DFT results

3R-molybdenum(IV) sulfide, atomically thin sheet, 4 layers thick by HSE06@PBE => computed energy gap 1.4 eV
hcp aluminium (P6$_3$/mmc) by WC => average DOS within approximately ±0.4 eV of the Fermi level 0.407 states/eV per atom
monoclinic SnPtS$_2$Se$_2$ (C2/m), atomically thin sheet, layer count 1 by rev-vdW-DF2 => E$_{vac}$ − E$_{VBM}$ 6.2 eV
cubic Ag-Pd-Al compound AgPdAl$_2$ (Fm-3m), (110) facet, film thickness 4.4 Å by EAM (force field) => surface energy 1.1 J m-2
rhombohedral boron nitride, atomically thin sheet, 3 layers thick by HSE06@PBE => computed energy gap 5.6 eV; vs measured: BN (R3m): optical gap 6.15 eV (film, 1 layer, 4 K, deep-UV reflectance contrast)
monoclinic WReS$_2$Te$_2$ (Pm) by PBE+D3(BJ) => computed energy gap 0.0 eV
rhombohedral tin silicide (SnSi$_7$) (R3m), point defect Co$_{Si}$ (site 4 of 7), 3.57% Co doping, +1% biaxial strain in the (0001) plane by GGA-PBE => computed E$_{LUMO}$ − E$_{HOMO}$ 0.000 eV
antifluorite Mg2Ge (Fm-3m), Zn substituting for Mg, 1 in 16 by HSEsol => computed E$_{LUMO}$ − E$_{HOMO}$ 0.060 eV
triclinic MnSb$_2$F$_{12}$ (P-1) by LDA => magnetic moment per atom 0.3 μB/atom
monoclinic tin molybdenum sulfide (SnMoS$_4$) (Cm), atomically thin sheet, 2 layers thick by PBE+D3(BJ) => vacuum work function 5.9 eV
MgCu2-type ScNi$_2$, point defect Ti$_{Sc}$, on 1 of 8 sublattice sites by revTPSS => average DOS within approximately ±0.4 eV of the Fermi level 0.848 states/eV per atom
D022 ZrAl3 (I4/mmm), (100) surface, 4.0 Å film by GGA-PBE => surface energy 1.7 J m-2
MoP (P-6m2), (11-20) surface, 6.4 Å film by RPBE (remark: doubtful: it includes the strain energy of another functional's geometry) => surface energy 2.1 J m-2
SrCaC2O6 (R-3) by LDA => m$_h$* (harmonic average over directions) 2.395 m_0, excess enthalpy over a mechanical mixture of R-3c CaCO$_3$ and R-3c SrCO$_3$ -4.183 meV per atom
GaAlAs2 (Pmc21) by PBE0@PBE => computed energy gap 2.4 eV
trisilicon tetranitride (Si$_3$N$_4$), (0001)-oriented film, approx. thickness 7 Å, As instead of the outermost N by HSE06@PBE => computed minimum vertical band gap 2.004 eV